DFT results

crystal  symmetry  case  functional  remark  result  observed
PdPt3  Pm-3m, No. 221  -  PBEsol  -  average volume per atom 14.9 Å³/atom  -
Co4V4Si7  I4/mmm  -  PBE  -  magnetic moment 0.00 Bohr magnetons per atom  -
Al2B3N3P2  Cm  at 10 GPa  r2SCAN  -  hole eff. mass (directional harmonic avg.) 0.433 m_e  -
YSc5N6  P-3m1  -  WC  -  calculated band-gap energy 0.00 eV  -
Ni3SeO6  R3, No. 146  +0.5% (10-10) biaxial strain  PBEsol  not the ground state  average volume per atom 9.6 Å³/atom  -
ScAs2S4I  P4/mmm, No. 123  -  r2SCAN  -  average volume per atom 27.3 Å³/atom  -
ZrSi5N8  I-4, No. 82  -  PBEsol  -  static εr 16.3  -
CdZrH6  R-3m, No. 166  -  PBEsol  doubtful  average distance from each atom to its closest neighbor 1.978 Å; c 18.45 Å  -
BiSb  F-43m  -  WC  doubtful: it includes the strain energy of another functional's geometry  total-energy difference E − E_R3m 320.2 meV/atom  -
GeSiN2O  Cc  at 4 GPa  PBE0  -  calculated band-gap energy 6.06 eV  -
cubic perovskite silver tantalate  -  +4.5% (001) biaxial strain  PBE  -  electron effective mass 0.32 m_e  -
HfMn2  P63/mmc, No. 194  -  MACE-MPA-0 (machine-learned potential)  -  average volume per atom 14.2 Å³/atom  volume = 14.79 Å³/atom (diffraction)